Compound & Symmetry & System & Method & Remark & Result & expt. \\
\hline
cubic HfIrCoAl & F$\bar{4}$3m & V$_{\mathrm{Al}}^{×}$, 32-atom cell & GGA-PBEsol & - & D(E) averaged from about 0.4 eV below to about 0.4 eV above E$_F$ 0.416 states/eV per atom; near-E$_F$ spin polarization 37.59 %; total magnetic moment per cell 4.992 μB; largest atomic spin magnetic moment 0.729 μB & - \\
tetragonal MoNi$_2$Al & P4/mmm & Mn$_{\mathrm{Mo}}$, 1 in 8 & GGA-PBEsol & - & D(E) averaged from about 0.4 eV below to about 0.4 eV above E$_F$ 0.753 states/eV per atom; near-E$_F$ spin polarization -3.20 %; total magnetic moment per cell 2.836 μB; largest atomic spin magnetic moment 2.678 μB & - \\
hexagonal YbCuBi(10$\bar{1}$0) & P6$_3$mc & 15.9 Å film & r²SCAN+D4 & - & surface energy γ 1.15 J/m^2 & - \\
tetragonal MnFe$_9$CoPt & P4mm & Ag$_{\mathrm{Fe}}$ (site 2 of 6), 1 in 18 & r²SCAN+rVV10 & doubtful & total magnetic moment per cell 59.85 μB & - \\
TiSi2-type RuAl$_2$ & - & Zr$_{\mathrm{Al}}$, 1 in 16 & HSE & - & theoretical largest energy gap near the Fermi level 0.517 eV; theoretical gap between the highest occupied and lowest unoccupied levels 0.000 eV & undoped RuAl2 (Fddd): band gap 0.3 eV (polycrystal, 95% dense, Arrhenius fit of resistivity above 500 K) \\
Sc2C3N6 & C2/m & - & BLYP & - & formation enthalpy -0.85 eV/atom & - \\
hexagonal TiZnGa(11$\bar{2}$0) & P6$_3$/mmc & 6.3 Å film & r²SCAN & - & average nearest-neighbor distance ⟨d$_{NN}$⟩ 2.597 Å; geometric slab thickness excluding atomic radii 4.558 Å; minimum interatomic distance 2.489 Å & - \\
Zr$_2$O & - & (010)-oriented slab, about 8 Å thick, with Ti for the outermost Zr & HISS & doubtful: this k-mesh is coarse for a metal & work function Φ 3.05 eV & - \\
CaAg2GeS4 & I222 & - & r²SCAN & - & average volume per atom 21.9 Å3/atom & - \\
TiNi2Cu & P4/mmm & - & GGA-PBEsol & - & D(E) averaged from about 0.4 eV below to about 0.4 eV above E$_F$ 0.512 states/eV per atom & - \\
La2InGa & Fm-3m & (110) surface, 10.8 Å film & v2-sregTM & - & theoretical electronic band gap 0.00 eV & - \\
monoclinic HfTe$_2$Cl$_2$(110) & C2/m & 10.7 Å film & GGA-PBEsol & - & average nearest-neighbor distance ⟨d$_{NN}$⟩ 2.623 Å; geometric slab thickness excluding atomic radii 10.91 Å; minimum interatomic distance 2.341 Å & - \\
monoclinic In$_5$P$_3$AsSb & Cm & - & HSE & - & cell parameter a 14.21 Å; length of lattice vector b 4.292 Å; unit-cell parameter c 10.52 Å & - \\
cubic La$_6$In$_2$NO & Fm$\bar{3}$m & - & HSEsol & - & D(E) averaged from about 0.4 eV below to about 0.4 eV above E$_F$ 0.401 states/eV per atom & - \\
monoclinic Ba$_2$TaN$_3$(001) & C2/c & 13.2 Å film & rev-vdW-DF2 & doubtful: it includes the strain energy of another functional's geometry & surface energy γ 0.87 J/m^2 & - \\
tetragonal Sc$_2$RuPd(110) & P4/mmm & 6.8 Å film & GGA-PBEsol & - & surface energy γ 1.89 J/m^2 & - \\